When unstrained CrPt3 (Pm-3m) is measured, the volume is 14.52 Å³/atom (diffraction). We ran HSE06 on L12 CrPt₃ (+1.5% (110) biaxial strain) and found that its atomic volume is 15.1 Å³ per atom. When Sc3S4 (I4/mmm) (-0.8% biaxial strain in the (100) plane) is calculated with r2SCAN, the atomic volume is 19.4 Å³ per atom. We ran LDA on Si2GeSn (Cm) and found that its N(E) within ~0.2 eV of E_F is 0.338 states/eV per atom and its Fermi-surface average of v_F is 9.115 10⁵ m/s. When MgTiAuPd (F-43m, no. 216) is calculated with rVV10 (remark: without LO-TO splitting), the highest phonon wavenumber at q = 0 (without LO–TO splitting) is 259 cm-1. We ran r2SCAN on ordered BaSe₀.₇₅Te₀.₂₅ (I4/mmm, no. 139) (under uniaxial strain of +0.5% in the [110] direction) and found that its static k value is 13.1. When unstrained LiNbO3 (R3c) is measured, the refractive index is 2.2 (at 1550 nm). We ran HSE06+BSE on ilmenite LiNbO₃ (biaxially strained by +2% in the (11-20) plane, cell otherwise fixed) and found that its binding energy of the first direct exciton is 1.030 eV, its E_opt (first bright exciton) is 4.548 eV and its refractive index at 589 nm including excitonic effects is 2.181. We ran LDA on AgGaPH (P3m1) and found that its minimum optical phonon frequency ω_min at the Γ point (imaginary modes negative) is -46.51 cm-1. We ran PET-OMAD-S (machine-learned potential) on MgCdHgTe₃ (Cm, no. 8) and found that its G_H is 9.99 GPa, its E_VRH is 27.53 GPa, its Poisson's ratio (Hill) is 0.378, its polycrystalline P-wave velocity is 2.946 km/s, its isotropic aggregate V_S is 1.306 km/s and its Debye characteristic temperature from elastic data is 135.4 K. When Lu2TeH4 (R-3m) is calculated with LDA (remark: doubtful: the gap is so narrow that the bands may be inverted), the m_h* (harmonic average over directions) is 0.074 m_0. When CrB-type YGe (shear strain of +1.2% between the [010] and [100] directions) is calculated with LDA, the minimum optical phonon frequency ω_min at the Γ point (imaginary modes negative) is 109.5 cm-1. When Cs₂NaCdF₆ (Fm-3m, no. 225) (at p = 4 GPa) is calculated with PBEsol, the atomic volume is 16.2 Å³ per atom. We ran HSE06 on SrRuO₄F (C2/m, no. 12) (using the CaRuO₄F cell parameters) and found that its net spin moment is 0.14 μ_B/atom. We ran PET-MAD-S 1.6 (machine-learned potential) on Ca₂MgS₃ (P-3m1, no. 164) and found that its compression modulus is 66 GPa. Experiment gives MnPt3 (Pm-3m) a net moment of 1.01 μB/atom (give or take 0.08, on a bulk sample). When Cu3Au-type MnPt₃ (+2% (111) biaxial strain) is calculated with PBEsol, the net spin moment is 1.06 μ_B/atom. We ran PBEsol on Ca₂GeO₄ (Pbam, no. 55) and found that its calculated lowest direct band-gap energy E_dir is 2.985 eV. We ran HISS on LiFeCl₄ (I-4, no. 82) (remark: doubtful: it relaxed to a cell whose proportions differ from the given one's by over 8%) and found that its effective mass of electrons is 7.62 m_0. We ran PET-OMat-S (machine-learned potential) on HfTa₂V₃N₆ (P-6m2, no. 187) and found that its G_H is 136.1 GPa, its E_VRH is 354.7 GPa, its C11 is 519.0 GPa, its C12 is 161.9 GPa, its C13 is 193.8 GPa and its C33 is 572.8 GPa. When Ba₂InRh₃O₈ (R3m, no. 160) is calculated with SevenNet-l3i5 (machine-learned potential), the C11 is 148.5 GPa, the C12 is 95.36 GPa, the C13 is 50.94 GPa, the C33 is 153.1 GPa, the C44 is -2.45 GPa and the highest phonon frequency at q = 0 for the cell used in the calculation is 531.0 cm-1. We ran optB88-vdW on OsPdAs (F-43m, no. 216) and found that its atomic volume is 16.6 Å³ per atom. When Sc₂PdAl₃ (R-3m, no. 166) is calculated with MACE-MPA-0 (machine-learned potential) (remark: without LO-TO splitting), the highest phonon wavenumber at q = 0 (without LO–TO splitting) is 406 cm-1. When Mg₂GeSe₄ (Fd-3m, no. 227) is calculated with r2SCAN, the lattice parameter a is 10.89 Å, the density is 4.498 g cm⁻³, the mean distance to the closest neighbouring atom is 2.490 Å, the minimum first-shell coordination distance d_min of Ge is 2.409 Å and the longest center-to-vertex distance in the Ge coordination polyhedron is 2.409 Å. When TiMo5Sb2 (P-4m2) is calculated with PBEsol, the electrical resistivity at 300 K is 19.9 uOhm cm. When Ag₂CdGeTe₂Se₂ (C2, no. 5) (-0.75% (100) biaxial strain) is calculated with HSE06, the calculated lowest direct band-gap energy E_dir is 0.740 eV, the ΔE vs. the undeformed cell is 0.481 meV/atom and the average in-plane normal stress (+ tensile, − compressive) is -0.352 GPa. When SrAu4Ag (F-43m) is calculated with rMGGAC (remark: doubtful), the N(E) within ~0.2 eV of E_F is 0.433 states/eV per atom. We ran BEEF-vdW on Hg₄SSeTe₂ (I-42m, no. 121) (uniaxially strained by +2.4% along [110], zero transverse strain) (remark: without LO-TO splitting) and found that its highest phonon wavenumber at q = 0 (without LO–TO splitting) is 193 cm-1. When CdSnSe₂ (P4/mmm, no. 123) (using the CdHgSe₂ cell parameters) is calculated with r2SCAN, the N(E) within ~0.2 eV of E_F is 0.171 states/eV per atom and the Fermi-surface average of v_F is 7.730 10⁵ m/s. When ScVSi (P4/nmm, no. 129) is calculated with PBEsol+DMFT, the largest persistent d-electron local moment in the paramagnet is 0.267 Bohr magnetons, the instantaneous d-shell moment (maximum over sites) is 1.882 Bohr magnetons and the effective mass enhancement is 1.122. When ZrSi₂O₆ (Cm, no. 8) (using the ZrTi₂O₆ cell parameters) is calculated with r2SCAN (remark: without LO-TO splitting), the highest phonon wavenumber at q = 0 (without LO–TO splitting) is 753 cm-1. We ran r2SCAN on CoMoCu (P4/nmm, no. 129) (using the TiMoCu cell parameters) and found that its minimum optical phonon frequency ω_min at the Γ point (imaginary modes negative) is 79.94 cm-1. We ran PBEsol on SrV2PdS8 (P-3) and found that its calculated band-gap energy is 0.45 eV. We ran r2SCAN on Nb₇Ir (I4/mmm, no. 139) and found that its ΔH_f is -0.24 eV atom⁻¹. We ran PET-OMat-S (machine-learned potential) on Li2HgCl3I (P1) and found that its compression modulus is 14 GPa.